Calculated properties

compound	symmetry	system	theory	remark	formation energy per atom [eV atom⁻¹]	experiment
Ti5WRu4	P4/mmm	-	PET-OMat-S (machine-learned potential)	-	-0.59	-
F5GaZn	Immm	-	DFT (PBEsol)	-	-2.40	-
YCuSi	P4/nmm	-	PET-OMat-S (machine-learned potential)	-	-0.64	-
Hf4N6NbW	Amm2	-	r2SCAN meta-GGA	-	-1.49	-
Al3As3GaP	Cm	-	r2SCAN meta-GGA	doubtful: it includes the strain energy of another functional's geometry	-0.61	-
CoRh5	P-3m1	-	DFT (PBEsol)	-	0.03	-
Br2C6F4	P2_1/c	-	PET-MAD-S 1.6+D3(BJ) (machine-learned potential)	-	-0.65	-
Co3NbSi4	R3	-	HSE06 hybrid DFT	-	-0.12	-
Au4MgScZn2	R3m	R3m site ordering, fraction of unlike pairs = 75%	DFT (PBEsol)	-	-0.50	-
Ca2Zn4AlGa3	C222	-	r2SCAN meta-GGA	-	-0.36	-
Ag2CuMn3	Pm	-	HSE06 hybrid DFT	-	-0.01	-
InP2S6Tl	P2_1	-	HSE06 hybrid DFT	-	-0.41	-
Pb3SeTe2	P-3m1	-	BLYP	-	-0.55	-
AlGaIn6O8Pt	F-43m	-	HSE06 hybrid DFT	doubtful: it includes the strain energy of another functional's geometry	-1.68	-
Cu2S4SnZn	Ama2	-	DFT-LDA	doubtful: it includes the strain energy of another functional's geometry	-0.48	Cu2S4SnZn (I-4): formation enthalpy -467.6 kJ/mol, or -0.6058 eV/atom
I3SbZn3	Pm	-	LAK	doubtful: it includes the strain energy of another functional's geometry	-0.65	-